r2SCAN+SOC predicts that WMoCSi [Pmm2] has an atomic volume of 12.9 Å^3/atom. In the lab, unstrained Ag (P63/mmc) shows a volume of 17.81 Å³/atom (diffraction). r2SCAN predicts that hcp Ag [P6₃/mmc, #194] (uniaxial strain ε = +3% along [11̄00]) has an atomic volume of 17.5 Å^3/atom. PBEsol gives trigonal MgZnSe₂ [P3m1, #156] (biaxially strained by -1% in the (0001) plane) an atomic volume of 23.9 Å^3/atom. PBE+D3 predicts that tetragonal CaCuO₂ [P4/mmm, #123] (pressurized to 20 GPa) has an atomic volume of 10.3 Å^3/atom. GFN1-xTB (tight binding) predicts that trigonal SnSi₃ [P3m1, #156] has an atomic volume of 24.1 Å^3/atom. When PdTe2 (P-3m1) is measured, the volume is 23.90 Å³/atom (113 K, diffraction). PBE gives CdI2-type PdTe₂ an atomic volume of 25.1 Å^3/atom. Experiment gives ZrB2 (P6/mmm) a volume of 10.18 Å³/atom (diffraction). BLYP predicts that AlB2-type ZrB₂ has an atomic volume of 10.7 Å^3/atom. PBEsol predicts that RhAl3 [Pm-3m] has an atomic volume of 14.2 Å^3/atom. PBE gives hexagonal HfNb₃B₈ [P6/mmm, #191] an atomic volume of 9.4 Å^3/atom. In experiments on LiAlO2 (P41212), the volume is 10.52 Å³/atom (diffraction). rigid-ion Morse (force field) predicts that alpha-LiAlO₂ [R3̄m, #166] has an atomic volume of 7.9 Å^3/atom. In experiments on Sn (I41/amd), the volume is 27.06 Å³/atom (298 K, diffraction). r2SCAN predicts that β-Sn has an atomic volume of 27.6 Å^3/atom. PET-OMat-S (machine-learned potential) gives tetragonal GaAl₂P₃ [I4̄m2, #119] (uniaxial strain ε = -0.8% along [001]) an atomic volume of 20.8 Å^3/atom. As measured, KBr (Fm-3m) has a volume of 35.94 Å³/atom (diffraction). PBEsol predicts that rock-salt KBr [Fm3̄m, #225] has an atomic volume of 35.2 Å^3/atom. When unstrained NaIn (Fd-3m) is measured, the volume is 24.63 Å³/atom (diffraction). MACE-MPA-0 (machine-learned potential) predicts that NaIn [Fd-3m] (-1.2% biaxial strain in the (001) plane) has an atomic volume of 25.7 Å^3/atom. PBEsol gives trigonal TaTi₂C₃ [P3̄m1, #164] an atomic volume of 10.3 Å^3/atom. r2SCAN gives B2 IrAl [Pm3̄m, #221] (pressurized to 8 GPa) an atomic volume of 13.0 Å^3/atom.